Simulation summary

crystal & symmetry & functional & volume [Å³/atom] & expt. \\
\hline
MgSe & #160 & SevenNet-l3i5 (machine-learned potential) & 27 & - \\
wurtzite BP & #186 & PBEsol+D3(BJ) & 11 & BP (F-43m): volume 11.77 Å³/atom (diffraction) \\
NPSc$_{2}$ & #123 & DFT-PBEsol & 15 & - \\
Ag$_{3}$AuNb & #8 & vdW-DF2 & 20 & - \\